CsLiZnSe2 (space group I-4m2, no. 119) by HISS+SOC → theoretical smallest direct gap 3.234 eV
Sr2Ag2AsPO8 (space group Amm2), -1% uniaxial strain along [010] by HSE06 hybrid DFT → theoretical smallest direct gap 4.159 eV
GaAl2P3 (space group P3m1, no. 156), ε_biax = -1.2% in the (0001) plane by vdW-DF-cx → theoretical smallest direct gap 2.184 eV
MgGa2SiN4 (space group I-42m, no. 121), ε_biax = +1.5% in the (001) plane by HSE06 hybrid DFT → theoretical smallest direct gap 4.219 eV
AgCaCoH6 (space group F-43m, no. 216) by SCAN0 → theoretical smallest direct gap 5.878 eV
MgPb2SnSe4 (space group C2/m, no. 12) by GLLB-SC → theoretical smallest direct gap 1.113 eV
NaScOsH6 (space group F-43m, no. 216) by DFT-LDA → theoretical smallest direct gap 2.728 eV
B3N2P (space group C222, no. 21) by r2SCAN meta-GGA → theoretical smallest direct gap 1.692 eV
Mg2PbHgTe4 (space group P3m1, no. 156) by HSE06 hybrid DFT → theoretical smallest direct gap 1.548 eV
cubic aluminum nitride (space group F-43m, no. 216), external pressure of 3 GPa by GLLB-SC → theoretical smallest direct gap 6.531 eV [expt.: AlN (F-43m): smallest direct gap = 5.93 eV (film, spectroscopic ellipsometry)]
NaGaO2 (sodium gallate) (space group I-42d, no. 122), ε_biax = -2% in the (100) plane by DFT-LDA → theoretical smallest direct gap 2.865 eV
antiperovskite Li3SeH by HSE06 hybrid DFT → theoretical smallest direct gap 5.096 eV
Ti2PtS3Se3 (space group P3m1), on the lattice of Sn2PtS3Se3 by HISS → theoretical smallest direct gap 1.109 eV
Ca2Cd2AsS2Cl (space group Imm2, no. 44), lattice fixed to that of Ca2Mg2AsS2Cl by r2SCANh → theoretical smallest direct gap 1.772 eV
Mg2Si (space group Fm-3m), +1.2% uniaxial strain along [001] by mTASK → theoretical smallest direct gap 3.010 eV [expt.: unstrained Mg2Si (Fm-3m): smallest direct gap = 2.17 eV]
Zn2OS (space group I-42d, no. 122), ε_biax = -1.2% in the (100) plane by HSE06 hybrid DFT → theoretical smallest direct gap 2.569 eV
ScInY2N4 (space group C2/m) by HSE06 hybrid DFT → theoretical smallest direct gap 2.396 eV, shear modulus (Hill average) 113.7 GPa, Young's modulus (Hill average) 282.8 GPa, Poisson's ratio (Hill average) 0.244, longitudinal speed of sound in a polycrystal 7.363 km/s, transverse speed of sound in a polycrystal 4.283 km/s
AgCdAlS3 (space group Cm, no. 8) by DD-r2SCANH → theoretical smallest direct gap 2.613 eV
Zn3SSe2 (space group Imm2) by r2SCANh → theoretical smallest direct gap 2.697 eV
chalcopyrite CuInS2 (space group I-42d), -1% biaxial strain in the (100) plane by HSE06 hybrid DFT → theoretical smallest direct gap 1.296 eV, energy relative to the unstrained cell 1.007 meV/atom, mean in-plane stress, positive in tension -0.753 GPa [expt.: unstrained CuInS2 (I-42d): band gap = 1.5 eV (optical absorption and thermoreflectance)]
CdI2-type hafnium disulphide, shear strain of +3% between the [1-100] and [11-20] directions by HSE06+D3(BJ) → theoretical smallest direct gap 2.712 eV
Sr2STe (space group R-3m, no. 166) by MS2 → theoretical smallest direct gap 2.645 eV
BeZnTe2 (space group P-4m2, no. 115), uniaxially strained by +1.6% along [110] by HSE12s → theoretical smallest direct gap 2.743 eV
Ag2Al2Se2TeS (space group P1, no. 1), external pressure of 6 GPa by HSE06 hybrid DFT → theoretical smallest direct gap 2.444 eV
Mg2SnGeAs4 (space group I-4) by M06-2X → theoretical smallest direct gap 3.620 eV
ScInCaSe3 (space group Cmcm, no. 63) by DFT (PBEsol) → theoretical smallest direct gap 1.259 eV
AgHg2GaO4 (space group I-42m, no. 121) by HISS (remark: doubtful) → theoretical smallest direct gap 1.044 eV
Ca2Y2AgAuTe6 (space group Amm2, no. 38), ε_biax = +2% in the (001) plane by r2SCAN meta-GGA → theoretical smallest direct gap 1.288 eV
Cs2Y2MgCdSe6 (space group Amm2, no. 38), lattice fixed to that of Cs2Y2MgZnSe6 by DFT-LDA → theoretical smallest direct gap 2.316 eV
Cs2LiScCl6 (space group Fm-3m, no. 225) by GW (G₀W₀@HSE06) → theoretical smallest direct gap 7.501 eV
CdZnSe2 (space group R3m, no. 160), (0001) plane strained biaxially by +2%, remaining dimensions unchanged by GLLB-SC → theoretical smallest direct gap 1.440 eV [expt.: unstrained CdZnSe2 (alloy, F-43m): band gap = 2.1 eV (experimental value quoted from Adachi's 2009 compilation)]
Be2Zn3S2Se3 (space group R3m) by r2SCAN50 → theoretical smallest direct gap 5.853 eV